Computed values

Compound & Space group & Case & experiment & Functional & Result \\
\hline
orthorhombic SnTiSb & Fddd & - & volume 21.56 Å³/atom (diffraction) & r2SCAN+rVV10 & average volume per atom 21.6 Å³/atom \\
tetragonal GaKTe$_2$ & I$\bar{4}$2d & - & - & r²SCAN & average volume per atom 36.4 Å³/atom \\
rhombohedral AlCdSbTe & R3m & (11$\bar{2}$0) surface & - & r2SCAN+rVV10 & ionization potential 5.31 eV \\
tetragonal Al2BiP & I-42d, No. 122 & Cu_i & - & r2SCAN+rVV10, against HSE06's band edges & donor energy level below the bottom of the conduction band 0.26 eV; acceptor ionization energy 1.26 eV; depth ΔE of the deepest defect level from the closer of E$_c$ and E$_v$ 0.26 eV \\
tetragonal In$_2$La$_4$O & I4/mmm & - & - & r2SCAN+rVV10 & incompressibility 58 GPa \\
orthorhombic CdSiN$_2$ & Pna2$_1$ & - & - & QSGW & calculated band-gap energy 3.79 eV \\
beta-triboron silicide & - & Se$_\text{i}$ center & - & r2SCAN, against HSE06's band edges & donor energy level below the bottom of the conduction band 1.13 eV; depth ΔE of the deepest defect level from the closer of E$_c$ and E$_v$ 1.05 eV \\
HgCd2Te3 & Cc & interstitial F & - & r2SCAN+rVV10, against HSE06's band edges & donor energy level below the bottom of the conduction band 0.99 eV \\